DFT results

hexagonal ZnSe by r²SCAN+rVV10 → E_f -0.82 eV/atom [expt.: ZnSe (F-43m): formation enthalpy = -164 kJ/mol (experimental value from handbooks)]
SrBiO3 (space group R3, rhombohedral) by MACE-MPA-0+D3(BJ) (machine-learned potential) → E_f -2.08 eV/atom
TiTa2NbMo4 (space group R-3m, rhombohedral) by HSE (remark: doubtful: it includes the strain energy of another functional's geometry) → E_f -0.12 eV/atom
MgGeAsP (space group I212121, orthorhombic) by DFT-LDA → E_f -0.27 eV/atom
In2Sb4Se4Te5 (space group Cm, monoclinic) by rVV10 → E_f -0.21 eV/atom
HfTi3Se8 (space group P-3m1, trigonal) by optPBE-vdW → E_f -1.20 eV/atom
KLi2F3 (space group I4/mmm, tetragonal) by PET-MAD-S 1.6 (machine-learned potential) → E_f -3.11 eV/atom
Ti3PdAl2 (space group Cmmm, orthorhombic) by HSE (remark: doubtful: it includes the strain energy of another functional's geometry) → E_f -0.51 eV/atom
TaAg5Pt3 (space group Imm2, orthorhombic) by PET-OMAD-S (machine-learned potential) → E_f -0.10 eV/atom
Au4Ag3CdIn (space group Cm, monoclinic) by OFR2 → E_f -0.13 eV/atom
Ti2Au2C (space group R-3m, rhombohedral) by DFT-LDA (remark: doubtful: it includes the strain energy of another functional's geometry) → E_f -0.62 eV/atom
Rh2NiAl3 (space group P4/mmm, tetragonal) by DFT-LDA (remark: doubtful: it includes the strain energy of another functional's geometry) → E_f -0.94 eV/atom
CoPtSe4 (space group P1, triclinic) by rVV10 → E_f -0.31 eV/atom
Sc6Pb2S (space group P-3m1) by MACE-MPA-0 (machine-learned potential) → E_f -0.63 eV/atom
ZrTa3Si4C8 (space group P1) by GGA-PBEsol → E_f -0.01 eV/atom
SrAu2SiSe4 (space group I222, orthorhombic) by WC (remark: doubtful: it includes the strain energy of another functional's geometry) → E_f -0.64 eV/atom